DFT results

Calculations on the (001) face of B19 VPt (4.7 Å film) with BEEF-vdW yield an electronic DOS in a window of about ±0.2 eV centered on the Fermi energy of 1.414 states/eV per atom.
With r2SCAN+SOC, we obtain for Ca4N2ClI (R-3m) (remark: doubtful: it includes the strain energy of another functional's geometry) an enthalpy of formation of -1.62 eV per atom.
Calculations on BeZn2TeSe2 (#8) with PET-OMAD-S+D3(BJ) (machine-learned potential) yield an atomic volume of 21.5 Å³ per atom.
With HSE06, we obtain for Ir on the Co site (Ir(Co)) in CaCoNiGe2 (#119) (1 in 5) an electronic DOS in a window of about ±0.4 eV centered on the Fermi energy of 0.294 states/eV per atom, a spin polarization ratio near the Fermi energy of 14.81 %, a M_tot per cell of 7.949 Bohr magnetons and a maximum local spin moment of 1.794 Bohr magnetons.
Calculations on BaPbMgN6Ge6O6 (#146) with PBEsol yield a calculated electronic band gap of 2.66 eV.
With r²SCAN, we obtain for a neutral W antisite on the Mo site (W(Mo)) in W2MoAl3N6 (#156) (48-atom cell) (remark: doubtful: the cells may differ in a second way, such as a distortion that only some of them made, so their differences needn't come from the stated change) a maximum atomic displacement in the host lattice of 0.209 angstrom.
With r²SCAN, we obtain for the (110) face of Ca8RhAg2 (#12) (10.0 Å film) a nearest-neighbor distance averaged over all atoms of 2.950 angstrom, a film thickness (nucleus to nucleus) of 9.551 angstrom and a smallest interatomic separation of 2.800 angstrom.
With GFN1-xTB (tight binding), we obtain for LiAgCu16 (#12) an atomic volume of 14.2 Å³ per atom.
Calculations on a neutral Ni vacancy (V(Ni)) in Ni3Ga7 (#229) (40-atom cell) with HSE12s yield an electronic DOS in a window of about ±0.4 eV centered on the Fermi energy of 0.185 states/eV per atom.
With LMBJ, we obtain for Sr substituting for Na in Na2H6PtO6 (P-3) (16.7% Sr) a M_tot per cell of 1 Bohr magnetons and a maximum local spin moment of 0.196 Bohr magnetons.
Calculations on the (001) face of orthorhombic GdInO3 (8.3 Å film) with SevenNet-0+D3(BJ) (machine-learned potential) yield a γ_surf of 1.47 J m-2.
Calculations on a neutral Li interstitial in La2ScFeO6 (P-1) (30-atom cell) with PBEsol (remark: not the ground state) yield a maximum atomic displacement in the host lattice of 0.720 angstrom.
With PBEsol, we obtain for Co3IrAl4 (#47) an electronic DOS in a window of about ±0.4 eV centered on the Fermi energy of 0.441 states/eV per atom, a Voigt–Reuss–Hill shear modulus of 120.9 GPa, a VRH Young's modulus of 303.4 GPa, a ν_H of 0.255, a longitudinal sound velocity v_l (polycrystalline) of 6.636 km s⁻¹ and a speed of sound (shear waves, polycrystal) of 3.808 km s⁻¹.
Calculations on a (110) slab of Cs2TcBr6 (about 11 Å thick (on the ordered crystal's own axes), with I for the outermost Br) with HSE03 (remark: doubtful: the run may have ended in a false, metastable or unconverged electronic or spin state) yield a calculated electronic band gap of 0.00 eV.
Calculations on a neutral Se vacancy (V(Se)) in LiCuIn2Se4 (#121) (32-atom cell, from the pure elements) with HSE06 (remark: doubtful: it includes the strain energy of another functional's geometry) yield a defect formation energy of 2.70 eV.
With PBEsol, we obtain for the (110) face of wurtzite-derived Mg2SbN3 (#36) (10.2 Å film) a γ_surf of 1.68 J m-2.
Calculations on a neutral Ge antisite on the Se site (Ge(Se)) (next to 3 In and 1 Sn) in SnGeIn4Se8 (#160) (28-atom cell, from the pure elements) with LDA (remark: doubtful: it includes the strain energy of another functional's geometry) yield a defect formation energy of 1.15 eV.
Calculations on PtTe (P42/mmc) with HISS+SOC (remark: doubtful) yield a calculated smallest direct gap of 1.765 eV.
Calculations on Ga substituting for Zn (site 3 of 4) in BeZn4Te5 (R3m) (1 in 16) with HSE06 (remark: doubtful: it includes the strain energy of another functional's geometry) yield a substitution energy of 1.51 eV.
Calculations on Bi on the Ti site (Bi(Ti)) in Ti2GeO6 (#136) (1 in 8) with PBEsol (remark: doubtful) yield a M_tot per cell of 0.333 Bohr magnetons and a maximum local spin moment of 0.059 Bohr magnetons.
Calculations on neutral interstitial In (In(i)) in NaScIn2Cl6 (#146) (30-atom cell) with HSE06 yield a calculated largest energy gap near the Fermi level of 1.299 eV, a calculated ε(lowest unoccupied) − ε(highest occupied) of 0.454 eV, a M_tot per cell of 1 Bohr magnetons and a maximum local spin moment of 0.132 Bohr magnetons.
With PBEsol, we obtain for the (110) face of TiFe3Al2 (#123) (12.2 Å film) a calculated electronic band gap of 0.00 eV.
With vdW-DF-cx, we obtain for the (11-20) face of Hf2ZrN2 (#160) (6.4 Å film) a work function φ of 2.98 eV.
With HISS, we obtain for the (010) face of SrCa5Se6 (#12) (6.3 Å film) (remark: doubtful: it includes the strain energy of another functional's geometry) a γ_surf of 0.96 J m-2.
Calculations on Mn on the Sn site (Mn(Sn)) in Sn6SiO8 (#216) (16.7% Mn) with r²SCAN yield a M_tot per cell of 5 Bohr magnetons and a maximum local spin moment of 4.146 Bohr magnetons.
With r²SCAN, we obtain for the (010) surface of BaSI (C2/m) (6.4 Å film) a calculated electronic band gap of 2.42 eV.
Calculations on the (001) face of Al2GeO5 (#63) (9.4 Å film) with vdW-DF3-opt2 yield an ionization potential (IP) of 8.34 eV.
With r²SCAN, we obtain for a (100) slab of YPd2Si2 (about 8 Å thick, with Pt for the outermost Pd) an electronic DOS in a window of about ±0.2 eV centered on the Fermi energy of 0.436 states/eV per atom.
Calculations on a neutral Au vacancy (V(Au)) (next to 5 Sb and 1 Sn) in Au3SnSb2 (#139) (30-atom cell) with HSE06 yield an electronic DOS in a window of about ±0.4 eV centered on the Fermi energy of 0.343 states/eV per atom.
With PET-MAD-S 1.6 (machine-learned potential), we obtain for a neutral Al-on-Mg antisite in MgPtAl5 (P4/mmm) (28-atom cell, from the pure elements) a defect formation energy of 0.23 eV.
With optB88-vdW, we obtain for Mo on the Ti site (Mo(Ti)) in TiNi2ZnAl4 (#139) (1 in 4) an electronic DOS in a window of about ±0.4 eV centered on the Fermi energy of 0.350 states/eV per atom.
As measured, bulk IrIn3 (P42/mnm) has a band gap of 0 eV (metallic, no gap). Calculations on the (010) face of IrIn3 (#62) (4.2 Å film) with HSE06 yield a calculated electronic band gap of 0.00 eV.